First-principles data

## Ba3SrTaNbO9 [P3m1]
PBEsol results
relative permittivity εr (electronic contribution, averaged over directions): 4.511
polarization-averaged long-wavelength refractive index: 2.124
optical anisotropy Δn (ne − no): -0.092

## ScTiAl4 [F-43m]
LDA results
remark: doubtful: it includes the strain energy of another functional's geometry
ΔEf: -0.4 eV atom⁻¹

## RbC2N2I3 [Pmmn]
PBEsol results
computed energy band gap: 3.2 eV

## SbSeO [I4/mmm]
SevenNet-0 (machine-learned potential) results
remark: without LO-TO splitting
highest Γ-point phonon frequency: 326 cm-1

## ZnAl2Se4 [P-42m]
r2SCAN+rVV10 results
computed direct gap Eg,dir: 2.735 eV
measured: ZnAl2Se4 (I-4): band gap 3.52 eV (13 K, optical energy gap)

## Sn3Ge2Si3 [P3m1], under 0.5 GPa pressure
HSE06 results
atomic volume: 26 A^3/atom

## AgGaSiSe4 [I-4]
PET-MAD-S 1.6 (machine-learned potential) results
remark: without LO-TO splitting
highest Γ-point phonon frequency: 401 cm-1

## SrFeCoSi2 [I-4m2], (001) biaxial strain, ε∥ = +2.25%, ε⊥ = 0
PBEsol results
N(E) within ~0.2 eV of EF: 0.591 states/eV per atom
strain energy per atom: 14.06 meV/atom
mean biaxial stress (tension positive): 5.987 GPa

## Rb2NaLiBr4 [P4mm]
HSE06 results
highest zone-center phonon frequency of the computed cell: 324.8 cm-1

## Al2BP3 [P3m1]
PBEsol on HSE06 bands + SOC results
direction-averaged μe at 300 K: 438.3 cm²/(V s)
electron mobility in the ab plane at 300 K: 402.5 cm²/(V s)
electron mobility (∥ c, 300 K): 509.8 cm²/(V s)
mean μe in the strained plane at 300 K: 402.5 cm²/(V s)
electron mobility μ⊥ (perpendicular to the strained plane, T = 300 K): 509.8 cm²/(V s)
μh (300 K, directional average): 188.9 cm²/(V s)

## SrZnGa4 [P6/mmm]
PET-OMAD-S (machine-learned potential) results
frequency of the lowest Γ-point optical mode (negative values denote imaginary frequencies): 31.93 cm-1

## NiAuIn2 [R3m]
r2SCAN results
remark: without LO-TO splitting
highest Γ-point phonon frequency: 216 cm-1

## RuRhPt2 [P4/mmm]
BEEF-vdW results
atomic volume: 15 A^3/atom

## Be3MgSeTe3 [R3m]
PBEsol results
average electron effective mass: 0.38 m_e

## Ta4Cr3 [P6/mmm], under uniaxial strain of +3.6% in the [0001] direction, other dimensions fixed
HSE06 results
computed energy band gap: 0.0 eV

## TiS3 [Cmcm], +1.5% biaxial strain parallel to (010)
rVV10 results
remark: without LO-TO splitting
highest Γ-point phonon frequency: 530 cm-1
measured: unstrained TiS3 (monoclinic, P21/m): highest zone-centre phonon 556 cm⁻¹ (300 K, Raman spectroscopy)

## MgCu2Ga [P4/mmm], under +2.4% shear between [100] and [001]
r2SCAN-L results
N(E) within ~0.2 eV of EF: 0.276 states/eV per atom
avg. Fermi velocity vF: 10.63 10⁵ m/s
strain energy per atom: 1.709 meV/atom
σ_shear: 1.422 GPa

## CdIn2SiO6 [R3], (0001) biaxial strain, ε∥ = +2.25%, ε⊥ = 0
HSE06 results
computed energy band gap: 2.7 eV

## Ni4MnGe3 [Im-3m]
r2SCAN results
remark: not the ground state
ΔEf: -0.1 eV atom⁻¹

## BiSAt [P21/m]
LDA results
computed direct gap Eg,dir: 1.345 eV

## TiV2 [Fd-3m]
r2SCAN results
frequency of the lowest Γ-point optical mode (negative values denote imaginary frequencies): -166.8 cm-1

## V2Ta3 [R-3m]
r2SCAN+D3(BJ)-ATM results
atomic volume: 16 A^3/atom

## Ti2Zn2Sn [Cmmm]
PBEsol+DMFT results
max. long-lived d moment (PM state): 0.279 μB
instantaneous d-shell moment (maximum over sites): 1.733 μB
mass enhancement m*/m: 1.285

## MgPb4Te4Se [C2/m]
PET-OMAD-S (machine-learned potential) results
ΔEf: -0.5 eV atom⁻¹